Computed values

When cesium potassium gallium fluoride (Cs2KGaF6) (Fm-3m) is calculated with r²SCAN+rVV10, the calculated bandgap is 7.45 eV. We ran r²SCAN+rVV10 on Tb2TeSe2 (Immm) and found that its atomic volume is 32.0 A^3/atom. When the (11-2) facet of calcium tantalum molybdenum oxide (Ca2TaMoO6) (P21/c) is calculated with r²SCAN+U+rVV10, the surface formation energy is 1.75 J m⁻². When La3B2N5 (P21/c) is calculated with r2SCAN, the calculated minimum direct band gap is 1.52 eV. We ran a learned potential, harmonic, on a structure that the potential relaxed and DFT didn't on In24MoAs7Te24 (Cm) (element: Mo) and found that its minimum optical mode frequency at Γ from a machine-learning force field (MLFF, imaginary modes negative) is 17 cm⁻¹, its MLIP highest zone-center phonon frequency without the non-analytical correction is 287 cm⁻¹, its MLIP-predicted frequency of the softest cell-doubling mode (negative for an unstable mode) is 14 cm⁻¹, its wavenumber of the largest imaginary mode from a machine-learned force field (written as negative, 0 if absent) is 0 cm⁻¹, its highest phonon wavenumber calculated with a machine-learning force field is 289 cm⁻¹ and its average phonon frequency from a machine-learning interatomic potential is 117 cm⁻¹. We ran LDA on the (10-1) facet of La-Pd-Cu compound La4PdCu3 (Pm) and found that its surface formation energy is 1.12 J m⁻². When Li5Nb6O18 (P1) is calculated with HSE06, the calculated minimum direct band gap is 4.42 eV, the bandgap calculated with spin–orbit coupling (SOC) is 4.39 eV, the mass density is 4.57 g/cm^3 and the E_compound − E_competing phases is 40 meV/atom. When Ba2PbO3 (P21/c) is calculated with r²SCAN+U ΔSCF, scaled to measurement, the estimated energy of the first Ce³⁺ 4f–5d absorption band is 2.81 eV. We ran r²SCAN+rVV10 on RbBa2As5 (Cmc21) and found that its atomic volume is 30.5 A^3/atom. When Ba4AsBr5 (Immm) is calculated with r²SCAN+rVV10, the net magnetization is 0.00 μB per atom. We ran r²SCANh on ThZr7O8Se8 (R3) and found that its formation energy per atom is -2.72 eV per atom. We ran r2SCAN on lautite (CuAsS) (Pnma) and found that its formation energy per atom is -0.24 eV per atom. Measurements on it find a formation enthalpy of -64.3 kJ/mol (at 298 K, by electromotive force measurements). When lead hafnium sulfide (PbHfS3) (Pnma) (start: r²SCAN) is calculated with G0W0@r²SCAN, the minimum direct band gap Eg (G0W0 on r2SCAN) is 2.07 eV and the minimum direct gap minus fundamental gap from G0W0 on top of r2SCAN is 0.02 eV. We ran r²SCAN+rVV10 on Gd2Ni2Sn (Immm) and found that its mass density is 9.16 g/cm^3, its E_compound − E_competing phases is 27 meV/atom, its energy of cohesion is 4.94 eV per atom and its DOS at the Fermi level is 0.61 per eV per atom. We ran r²SCAN+U+rVV10 on barium nickel tungsten oxide (Ba2NiWO6) (Fm-3m) and found that its mass density is 7.79 g/cm^3 and its E_compound − E_competing phases is -40 meV/atom. We ran r2SCAN on manganese scandium sulfide (MnSc2S4) (Fd-3m) and found that its net magnetization is 0.00 μB per atom. When scandium indium oxide (Sc2In4O9) (P-3c1) is calculated with HSE06, the calculated bandgap is 4.01 eV. When CsWCl6 (C2/c) is calculated with r2SCAN, the modulus of rigidity is 5 GPa and the E is 13 GPa. When sodium zirconium telluride (Na2ZrTe3) (C2/m) is calculated with r2SCAN, the atomic volume is 30.1 A^3/atom. When La16Mo7O44(SO4) (Cm) is calculated with HSE06, the atomic volume is 15.9 A^3/atom. When interstitial Mg (Mg_i) in gallium bismuth phosphide (Ga2BiP) (I-42d) is calculated with a hydrogen-like model (on r²SCAN+rVV10's band mass) (remark: a hydrogen-like estimate), the defect donor level below the conduction band edge is 0.00 eV and the depth of the defect's deepest level from the nearer band edge is 0.01 eV. We ran PBEsol on hafnium molybdenum germanide (HfMoGe) (Pnma) and found that its bulk modulus K is 191 GPa. When yttrium hafnium nitride (Y2Hf2N3) (R-3m) is calculated with r²SCAN+rVV10, the atomic volume is 14.8 A^3/atom. When nickel palladium boride (NiPd15B8) (Cm) is calculated with r2SCAN, the mass density is 9.63 g/cm^3, the E_compound − E_competing phases is 22 meV/atom, the energy of cohesion is 5.08 eV per atom and the DOS at the Fermi level is 0.27 per eV per atom.